rock-salt lead telluride (space group Fm-3m, cubic), (110) face, 9.3 Å film by WC → electron affinity (EA) 3.9 eV [lab value: PbTe (Fm-3m): electron affinity = 4.6 eV (photoemission)]
zinc-blende CdTe (space group F-43m), (110) surface, 7.0 Å film by HSE06@PBE → electron affinity (EA) 3.6 eV [lab value: CdTe (zinc blende, F-43m): electron affinity = 4.28 eV (300 K)]
indium aluminum nitride (InAlN2) (space group I-42d, tetragonal), (110) face, 8.3 Å film by GGA-PBE → electron affinity (EA) 4.3 eV
gallium aluminum oxide (GaAl3O6) (space group R-3, rhombohedral), (11-20) face, 4.8 Å film by PBE0@PBE → electron affinity (EA) 3.2 eV
SiHfO4 (space group P4/nbm, tetragonal), (100) face, 10.1 Å film by GGA-PBE → electron affinity (EA) 3.3 eV
germanium (space group P43212, tetragonal), (001) face, 8.9 Å film, hydrogen-capped by GGA-PBE → electron affinity (EA) 3.8 eV
rubidium copper telluride (RbCuTe) (space group P4/nmm, tetragonal), (100) face, 4.7 Å film by GGA-PBE → electron affinity (EA) 1.9 eV
gallium aluminum arsenide (GaAl3As4) (space group Cm, monoclinic), (010) face, 8.0 Å film by HSE06@PBE → electron affinity (EA) 3.5 eV